Sr2Cu2NiO2Se2 (I4/mmm): calculated and measured properties

### Lattice constant c
| source | value | notes |
|---|---|---|
| r²SCAN | 19.49 Å | calculated |
| expt. | 18.406 Å | tetragonal Sr2Mn3Sb2O2 type, 300 K, combined synchrotron X-ray and neutron powder diffraction |

### Lattice constant a
| source | value | notes |
|---|---|---|
| r²SCAN | 3.922 Å | calculated |
| expt. | 4.026 Å | tetragonal Sr2Mn3Sb2O2 type, 300 K, combined synchrotron X-ray and neutron powder diffraction |